Computed values

At the PBEsol level, the (110) surface plane of ordered Sc0.75In0.25N [#123] (6.8 Å film) shows an ionisation energy of 3.96 eV.
According to r2SCAN, the (0001) surface plane of 2H-Ag (9.5 Å film) has an average nearest-neighbor distance of 2.893 Å, a distance between the top and bottom atomic planes of the slab of 7.078 Å and a shortest nearest-neighbor distance of 2.888 Å.
At the revTPSS level, Cs2SnI6 [Fm-3m] shows an atomic volume of 46.5 Å³ per atom. Experiment gives Cs2SnI6 (Fm-3m) a volume of 43.67 Å³/atom (293 K, diffraction).
At the r2SCAN+D4 level, a sheet of Ga2TeSe [P-3m1] (2 layers) shows a theoretical smallest valence-to-conduction band gap at the same k-point of 1.316 eV. In the lab, GaTe0.5Se0.5 (alloy, monoclinic, C2/m) shows a band gap of 1.8 eV (nanostructure, photoluminescence).
At the PBEsol level, the (001) surface of scheelite SrWO4 [I41/a] (8.9 Å film) shows an electron affinity (EA) of 2.83 eV.
At the r2SCAN0 level, Si at the P position in SD-Li2PNO2 (1 in 6) shows a theoretical maximum bandgap in the neighbourhood of the Fermi energy of 6.136 eV, a theoretical energy gap between occupied and unoccupied states of 1.586 eV, a net spin magnetisation per cell of 1 Bohr magnetons and a maximum spin magnetic moment on a single atom of 0.443 Bohr magnetons.
At the PBEsol level, Bi at the Pb position in ordered PbS0.5Se0.5 [#166] (1 in 14) shows a theoretical energy gap between occupied and unoccupied states of 0.000 eV.
According to optB86b-vdW, the (0001) surface plane of Mn3Fe4 [#166] (11.2 Å film) (remark: doubtful: it includes the strain energy of another functional's geometry) has a surface formation energy of 3.18 J m-2.